{"compound": "perovskite NaOsO₃", "measured": "bulk modulus 152 GPa (orthorhombic perovskite, synchrotron XRD compression to 41 GPa)", "method": "SCAN", "bulk modulus B_0 [GPa]": 177}
{"compound": "huanzalaite (MgWO₄)", "measured": "bulk modulus 144 GPa (single crystal, high-pressure single-crystal diffraction of Macavei and Schulz)", "method": "rev-vdW-DF2", "bulk modulus B_0 [GPa]": 141}
{"compound": "spherocobaltite (CoCO₃)", "measured": "bulk modulus 125 GPa (calcite structure, powder, 300 K, high-pressure energy-dispersive XRD)", "method": "PBE+D3, Reuss's bound, as under hydrostatic pressure", "remark": "D3 may have made this false", "bulk modulus B_0 [GPa]": 119}
{"compound": "ScAlO3 perovskite", "space_group": "Pnma", "measured": "bulk modulus 218 GPa (GdFeO3-type perovskite, isothermal, from high-pressure compression)", "method": "HSE06", "bulk modulus B_0 [GPa]": 229}
{"compound": "α-Mn₃O₄", "measured": "bulk modulus 132.6 GPa (synchrotron X-ray diffraction to 7.2 GPa)", "method": "AM05", "bulk modulus B_0 [GPa]": 125}
{"compound": "chalcopyrite CuGaS₂", "measured": "bulk modulus 96 GPa (gallite, isothermal, static compression)", "method": "SCAN", "bulk modulus B_0 [GPa]": 88}
{"compound": "C14 TiCr₂", "space_group": "No. 194", "measured": "bulk modulus 159 GPa (C14)", "method": "r²SCAN+rVV10", "bulk modulus B_0 [GPa]": 216}
{"compound": "hcp Ho", "space_group": "No. 194", "measured": "bulk modulus 40.8 GPa", "method": "B3LYP", "bulk modulus B_0 [GPa]": 42}
{"compound": "rhombohedral Bi₂Te₃", "space_group": "No. 166", "measured": "bulk modulus 37.4 GPa (at room temperature)", "method": "vdW-DF2", "bulk modulus B_0 [GPa]": 21}
{"compound": "hexagonal close-packed Re", "measured": "bulk modulus 350 GPa (hcp, 298 K, isothermal, Birch-Murnaghan fit, X-ray diffraction compression)", "method": "RPBE", "bulk modulus B_0 [GPa]": 356}
{"compound": "rock-salt EuS", "measured": "bulk modulus 61.5 GPa (NaCl-type (B1), X-ray diffraction under pressure)", "method": "optB86b-vdW", "bulk modulus B_0 [GPa]": 58}
{"compound": "rutile NiF₂", "space_group": "No. 136", "measured": "bulk modulus 119 GPa", "method": "PBE", "bulk modulus B_0 [GPa]": 108}
{"compound": "matlockite-type PbBrF", "method": "LDA", "bulk modulus B_0 [GPa]": 58}
{"compound": "dwornikite (NiSO₄·H₂O)", "measured": "bulk modulus 63.4 GPa (single crystal, single-crystal XRD in a diamond-anvil cell to 2.3 GPa)", "method": "optB86b-vdW, Reuss's bound, as under hydrostatic pressure", "bulk modulus B_0 [GPa]": 66}
{"compound": "Ca₄LaO(BO₃)₃", "space_group": "No. 8", "method": "rev-vdW-DF2", "bulk modulus B_0 [GPa]": 99}
{"compound": "Mn₇SiO₁₂", "space_group": "No. 142", "method": "r²SCAN0", "bulk modulus B_0 [GPa]": 204}
{"compound": "Y-124 (Ba₂YCu₄O₈)", "measured": "bulk modulus 120 GPa (adiabatic)", "method": "vdW-DF2", "bulk modulus B_0 [GPa]": 92}
{"compound": "CeOs4P12", "space_group": "Im-3", "measured": "bulk modulus 150 GPa (filled skutterudite, LaFe4P12 type, x-ray diffraction)", "method": "vdW-DF-cx", "bulk modulus B_0 [GPa]": 186}
{"compound": "PbFeO(BO₃)", "space_group": "No. 62", "method": "r²SCAN+D3, Reuss's bound, as under hydrostatic pressure", "bulk modulus B_0 [GPa]": 58}
{"compound": "Eu", "space_group": "No. 229", "measured": "Eu (bcc, Im-3m): bulk modulus 8.3 GPa (300 K)", "method": "vdW-DF2", "bulk modulus B_0 [GPa]": 15}
{"compound": "nickelphosphide (Ni₃P)", "measured": "bulk modulus 195 GPa (295 K, synchrotron XRD in a diamond anvil cell with neon)", "method": "HSE06", "bulk modulus B_0 [GPa]": 202}
{"compound": "α-Co", "space_group": "No. 194", "measured": "bulk modulus 191 GPa", "method": "rVV10", "bulk modulus B_0 [GPa]": 217}
{"compound": "A15 Nb3Sn", "space_group": "Pm-3n", "measured": "bulk modulus 165 GPa (A15, 35 K, adiabatic)", "method": "revPBE", "bulk modulus B_0 [GPa]": 158}
{"compound": "CoP", "space_group": "Pnma", "method": "PBEsol", "bulk modulus B_0 [GPa]": 222}
{"compound": "PbAlO(BO₃)", "space_group": "No. 62", "method": "SCAN", "bulk modulus B_0 [GPa]": 92}
{"compound": "rock-salt RbI", "measured": "bulk modulus 10.6 GPa (rocksalt, 293 K)", "method": "r²SCAN+rVV10, Reuss's bound at 300 K", "bulk modulus B_0 [GPa]": 11}
{"compound": "rutile MgF2", "space_group": "P42/mnm", "measured": "bulk modulus 101.9 GPa (adiabatic)", "method": "r²SCAN+D3", "bulk modulus B_0 [GPa]": 107}
{"compound": "tetragonal rutile SnO₂", "measured": "bulk modulus 212.3 GPa (adiabatic)", "method": "PBE+D3", "bulk modulus B_0 [GPa]": 182}
{"compound": "xenotime TmPO₄", "measured": "bulk modulus 144 GPa (zircon, 300 K, high-pressure XRD)", "method": "PBEsol", "bulk modulus B_0 [GPa]": 159}
{"compound": "wolframite InTaO4", "space_group": "P2/c", "measured": "bulk modulus 179 GPa (powder, X-ray diffraction under pressure)", "method": "SCAN", "bulk modulus B_0 [GPa]": 183}
{"compound": "MgFe2O4", "space_group": "Imma", "measured": "MgFe2O4 (spinel, Fd-3m): bulk modulus 170.5 GPa (300 K, powder XRD equation of state)", "method": "HSE06+D3", "remark": "D3 may have made this false", "bulk modulus B_0 [GPa]": 194}
{"compound": "wurtzite CuH", "measured": "bulk modulus 72.5 GPa (298 K, DAC XRD compression)", "method": "vdW-DF3-opt2", "bulk modulus B_0 [GPa]": 112}